According to r2SCAN+D4, a 2D sheet of silicon disulfide (parallel bilayer, S-on-S stacking) has a calculated electronic band gap of 1.7 eV. At the LAK level, scandium indium aluminum nitride (Sc2InAlN4) in #6 shows a calculated electronic band gap of 2.5 eV. According to rSCAN, magnesium lead phosphide (MgPbP2) in #122 has a calculated electronic band gap of 0.7 eV. At the r²SCAN level, CuAgP2N4 in #82 (1/1 superlattice) shows a calculated electronic band gap of 2.1 eV. According to HSE06@PBE, LiNaTaNbSe6 in Amm2 (2 + 2 superlattice) has a calculated electronic band gap of 1.8 eV. According to HSE06, the Pd-Al compound Pd3Al in #221 has a calculated electronic band gap of 0.0 eV. At the SOGGA level, Ba2Mg2BiSbH2 in #11 (2/2 superlattice) shows a calculated electronic band gap of 0.5 eV. According to PBEsol0, EuLiTeF in #129 has a calculated electronic band gap of 3.1 eV. According to PBEsol+DMFT, the Co-Ir-Pt-Cu compound CoIrPt2Cu2 in #8 (2/2 superlattice) has a calculated electronic band gap of 0.0 eV. According to HSE06, V3Cr3Sn2 in R-3 (2 + 2 superlattice) has a calculated electronic band gap of 0.0 eV. At the LAK level, Cr2Co2SiGe in P-3m1 (4 + 4 superlattice) shows a calculated electronic band gap of 0.0 eV. According to revPBE0, SnGeO4 in #65 has a calculated electronic band gap of 3.8 eV. According to r²SCAN, BaSr3In4As2P2 in I4mm (1 + 1 superlattice) has a calculated electronic band gap of 0.0 eV. According to HSE06, calcium lead selenide (CaPb2Se3) in #71 has a calculated electronic band gap of 1.7 eV. According to HSE06, the Pt-Al compound Pt2Al in #139 has a calculated electronic band gap of 0.0 eV. According to r2SCAN+D3(BJ), hafnium vanadium telluride (HfVTe4) in #164 (2/2 superlattice) has a calculated electronic band gap of 0.0 eV. At the HSE06 level, barium silver arsenide (BaAg2As2) in #139 shows a calculated electronic band gap of 0.0 eV. According to GGA-PBEsol, Cu2As2SeS in #14 (2/2 superlattice) has a calculated electronic band gap of 0.0 eV. At the GGA-PBEsol level, In2SbAs in #123 (1/1 superlattice) shows a calculated electronic band gap of 0.0 eV. In the lab, InAs0.50Sb0.50 (alloy, zinc blende, F-43m) shows a band gap of 0.11 eV (film, 5 K, magneto-infrared transmission). At the PBEsol+DMFT level, YCo2Si in Cmcm shows a calculated electronic band gap of 0.0 eV. At the GGA-PBEsol level, LuScMn2Ru2Si4 in C222 shows a calculated electronic band gap of 0.0 eV. According to HSE06, Al2PBi in #166 has a calculated electronic band gap of 0.0 eV. According to HSE06, alpha-PbO2-type stannic oxide in #60 has a calculated electronic band gap of 3.1 eV. Experimentally, SnO2 (Pbcn) has a band gap of 3.74 eV (film, optical transmission). According to LDA, the Hf-Cr-Zn-Cd compound Hf4Cr2ZnCd in #47 (1/1 superlattice) has a calculated electronic band gap of 0.0 eV.